Calculated properties

Within DFT-LDA, B1 N1 (P3m1, #156) (under +1% of biaxial strain in the (0001) plane) is found to have a computed widest band gap in the vicinity of the Fermi level of 4.109 eV and a computed E_LUMO − E_HOMO of 4.109 eV. Measurements on unstrained B1 N1 (phase not stated) find a band gap of 5.9 eV (298 K).
Within r²SCAN, Mg2 Pr1 (I41/amd, #141) is found to have an electronic density of states near the Fermi level (within about 0.4 eV) of 1.670 states/eV per atom, a spin polarisation in the vicinity of the Fermi level of 55.53 % and a maximum local spin moment of 2.235 Bohr magnetons. As measured, Mg2 Pr1 (Fd-3m) has an ordered moment of 2 μB (for Pr, neutron powder diffraction).
Within PET-OMAD-S+D3(BJ) (machine-learned potential), a Mo-for-W substitution (next to 6 S) in S1 Se1 W1 (P-6m2, #187) (1 in 8) is found to have a ΔE_sub of -0.23 eV.
The (100) surface plane of Co2 Fe3 Ti1 (Cmmm, #65) (4.0 Å film) was studied in AM05 (remark: doubtful: it includes the strain energy of another functional's geometry), where its γ_surf equals 2.76 J m⁻².
A sheet of PtS2 (P-3m1) (1 layer) was studied in GGA-PBE, where its CBM depth below vacuum equals 4.55 eV.
O8 Ti1 V3 (Immm, #71) was studied in GGA-PBEsol (remark: doubtful: it includes the strain energy of another functional's geometry), where its enthalpy of formation equals -2.68 eV atom⁻¹.
The (010) surface plane of M'-YTaO4 (10.8 Å film) was studied in GGA-PBE, where its ionization energy equals 7.64 eV.
Within HSE06@PBE, the (010) surface of SnGeO4 (Cmmm) (6.6 Å film) is found to have an ionization energy of 9.07 eV.
A neutral Ti-on-Cr antisite in Cr1 N3 Ti1 Zr1 (P3m1, #156) (24-atom cell, from the pure elements) was studied in GGA-PBE, where its formation energy E_f equals -2.39 eV.
TiNbO4 (P-421m) was studied in GGA-PBEsol, where its D_calc equals 5.125 g/cm3, its ⟨dNN⟩ equals 1.986 Å, its unit-cell parameter a equals 4.720 Å, its c-axis lattice parameter equals 5.956 Å and its mean Nb–neighbor distance (6 nearest neighbors) equals 2.006 Å.
Within GGA-PBEsol, a neutral As vacancy (site 1 of 2) in Ga4PAs3 (Amm2) (under -1.5% of biaxial strain in the (001) plane, 48-atom cell) is found to have an average outward relaxation of the first-neighbor shell around the defect of -0.331 Å and a maximum host-atom displacement Δr_max of 0.553 Å.
Within GGA-PBEsol, the (100) surface plane of Fe3 Ni2 Pt1 (C2/m, #12) (15.3 Å film) is found to have a ⟨dNN⟩ of 2.457 Å, a slab thickness d between the centres of the outermost atoms of 13.83 Å and a smallest interatomic separation of 2.362 Å.
Within GGA-PBEsol, a neutral Mg vacancy (site 4 of 7) in Mg14MoGa (Amm2) (32-atom cell) is found to have an average outward relaxation of the first-neighbor shell around the defect of -0.019 Å and a maximum host-atom displacement Δr_max of 0.134 Å.
Hg1 In2 Se4 (C2, #5) was studied in GGA-PBEsol, where its atomic volume equals 28.3 Å³/atom. In experiments on Hg1 In2 Se4 (I-4), the volume is 28.00 Å³/atom (diffraction).
Within PW91, a thin film exposing the (11-20) face of Co1 Ni1 Pd1 (about 8 Å thick) is found to have a total magnetic moment per atom of 0.97 μB/atom.
Within r²SCAN, a nanosheet of Mo2 S1 Se3 Te4 W2 is found to have a computed band-gap energy of 1.37 eV.
Within SCAN, a neutral Li interstitial in Li8PbO6 (R-3) (30-atom cell, from the pure elements) (remark: doubtful: it includes the strain energy of another functional's geometry) is found to have a formation energy E_f of -0.26 eV.
Fe2 Se1 Te1 (P4mm, #99) was studied in rev-vdW-DF2, where its electronic density of states near the Fermi level (within about 0.2 eV) equals 0.784 states/eV per atom, its mean Fermi velocity ⟨vF⟩ equals 2.643 10⁵ m/s, its spin polarisation in the vicinity of the Fermi level equals 0.72 % and its maximum local spin moment equals 1.744 Bohr magnetons.
The (11-20) surface of InGaN2 (R3m) (5.1 Å film) was studied in GGA-PBE, where its CBM depth below vacuum equals 4.55 eV.
Within LDA (VWN), Hg1 Y1 (Pm-3m, #221) is found to have a computed band-gap energy of 0.00 eV.
Within GGA-PBE, Al1 Ga2 Sb3 (P3m1, #156) is found to have a computed E_LUMO − E_HOMO of 0.105 eV.
Within PBEsol+D3, Cd2ZnTe3 (Pm) is found to have an atomic volume of 31.5 Å³/atom.
Ge5SnSiC5 (Pm) was studied in GGA-PBEsol, where its atomic volume equals 14.0 Å³/atom.
Br1 I1 O6 Rb2 (R3m, #160) was studied in r2SCAN+D4, where its hole conductivity effective mass (directional harmonic mean) equals 1.516 m_e and its largest normal-mode wavenumber at the simulation cell's Brillouin-zone center equals 805.0 cm⁻¹.